Simulation summary

r2SCAN meta-GGA predicts that Tl2SbBi (I-42d) (remark: without LO-TO splitting) has a highest zone-center phonon of 140 cm⁻¹.
r2SCAN meta-GGA gives Sr3VPO8 (R3m) (remark: without LO-TO splitting) a highest zone-center phonon of 1033 cm⁻¹.
SevenNet-l3i5 (machine-learned potential) predicts that KCaAs (P4/nmm) has a shear modulus (Hill average) of 9.64 GPa, a Young's modulus (Hill average) of 24.92 GPa, an elastic constant C11 of 35.86 GPa, an elastic constant C12 of 8.89 GPa, an elastic constant C13 of 14.20 GPa and an elastic constant C33 of 34.24 GPa.
r2SCAN+D4 predicts that Au (Fm-3m) (+0.75% uniaxial strain along [111]) (remark: doubtful: the k-mesh, or the interpolation on it, may be too coarse) has an energy relative to the unstrained cell of -0.152 meV/atom and a uniaxial stress, positive in tension of -0.104 GPa.
r2SCAN-L gives thortveitite-type In2Si2O7 a volume of 12.1 Å³ per atom. In experiments on it, the volume is 11.89 Å³/atom (300 K, diffraction).
revTPSS predicts that TaRhPt (P63/mmc) has a density of states within about 0.2 eV of the Fermi level of 0.462 states/eV per atom.
DFT (PBEsol) predicts that marcasite FeTe2 (Pnnm) (at 4.5 GPa) has a density of states within about 0.2 eV of the Fermi level of 0.116 states/eV per atom, a shear modulus (Hill average) of 88.82 GPa, a Young's modulus (Hill average) of 217.8 GPa, a Poisson's ratio (Hill average) of 0.226, a longitudinal speed of sound in a polycrystal of 5.349 km/s and a transverse speed of sound in a polycrystal of 3.182 km/s.
rMS-RPBEl predicts that BaMoSbO6 (P312) has a volume of 16.3 Å³ per atom.
MACE-MPA-0+D3(BJ) (machine-learned potential) predicts that C2N2 (Pbca) (at 4 GPa) (remark: doubtful: it relaxed to a cell whose proportions differ from the given one's by over 8%) has a volume of 13.1 Å³ per atom.
r2SCANh predicts that cadmium zinc oxide (CdZn3O4) (P-4m2) (+1% uniaxial strain along [001], other dimensions held) has a computed smallest direct gap of 1.475 eV. As measured, CdZn3O4 (alloy, P63mc) has a band gap of 2.46 eV (film, near-band-edge luminescence).
PET-OMat-S (machine-learned potential) predicts that the Zr-V-Rh compound Zr2VRh (P4/mmm) has a lowest optical phonon at the zone centre (negative if imaginary) of 97.73 cm⁻¹.
r2SCAN meta-GGA gives the Zr-Sc-Ag-Ga compound ZrSc3Ag4Ga4 (C2/m) a volume of 18.4 Å³ per atom.
HSE12s predicts that the Ni-Al-Ga compound NiAlGa (Amm2) has a volume of 14.9 Å³ per atom.
HISS predicts that cobalt boride (CoB) (Pnma) (+0.8% biaxial strain in the (001) plane) (remark: without LO-TO splitting) has a highest zone-center phonon of 724 cm⁻¹.
DFT (PBEsol) gives ZrAuAg2 (I-4m2) an elastic constant C13 of 140.1 GPa, an elastic constant C33 of 151.9 GPa, an elastic constant C44 of 77.23 GPa, a Drude plasma energy (mean over directions) of 4.551 eV, a Drude plasma energy (in the basal plane) of 4.864 eV and a Drude plasma energy (along c) of 3.851 eV.
r2SCAN meta-GGA predicts that the Ta-W-Cu compound Ta2W2Cu (I4/mmm) has a density of 16.53 g/cm³, a mean distance to the nearest neighbour of 2.717 Å and a mean distance from Cu to its 8 nearest neighbours of 2.704 Å.
DFT (PBEsol) gives CdSnAsSb (R3m) a volume of 30.9 Å³ per atom.
PET-OMat-S (machine-learned potential) predicts that Ca2Co2Ge2C (C2/m) has a bulk modulus of 74 GPa.
DFT (PBEsol) predicts that SrN3Br (P21/m) has a bulk modulus of 42 GPa.
r2SCAN meta-GGA gives CsBr (P63/mmc) (on the lattice of CsI) a lowest optical phonon at the zone centre (negative if imaginary) of 20.63 cm⁻¹.
DFT (PBEsol) predicts that sodium lead mercury chloride (Na2PbHgCl6) (R3) (+1.5% uniaxial strain along [1-100]) has a static dielectric constant of 12.6.
DFT-LDA predicts that Ca3Au2 (P-3m1) has a volume of 25.7 Å³ per atom.
MACE-MPA-0 (machine-learned potential) predicts that the Co-Ni compound CoNi4 (Immm) has a volume of 10.9 Å³ per atom.
PET-OMAD-S (machine-learned potential) gives TaSiBi (P4/nmm) a shear modulus (Hill average) of 71.44 GPa, a Young's modulus (Hill average) of 179.0 GPa, an elastic constant C11 of 187.0 GPa, an elastic constant C12 of 103.4 GPa, an elastic constant C13 of 89.16 GPa and an elastic constant C33 of 155.9 GPa.
HSE06 hybrid DFT predicts that the Ag-Zr compound AgZr3 (I4/mmm) (remark: without LO-TO splitting) has a highest zone-center phonon of 190 cm⁻¹.
MACE-MPA-0 (machine-learned potential) predicts that the Ti-W compound Ti2W3 (R-3m) (+2% biaxial strain in the (0001) plane) has a volume of 16.5 Å³ per atom.
r2SCAN+rVV10 gives WMo3Se8 (P-6m2) (+1.5% uniaxial strain along [11-20]) a volume of 20.8 Å³ per atom.
DFT-LDA gives iridium boride (Ir2B3) (P63/mmc) a formation energy of -0.14 eV per atom.
r2SCAN meta-GGA gives FrBe2BO3F2 (R32) (+1% biaxial strain in the (0001) plane) a static dielectric constant of 5.2.
HSE06 hybrid DFT predicts that TaNbSn (I4mm) has a computed band gap of 0.00 eV.
PET-MAD-S 1.6 (machine-learned potential) predicts that the La-Cd compound La3Cd (Pm-3m) has a volume of 31.9 Å³ per atom.
MS0 gives Ti4InC2S (P-6m2) a density of states within about 0.2 eV of the Fermi level of 0.258 states/eV per atom.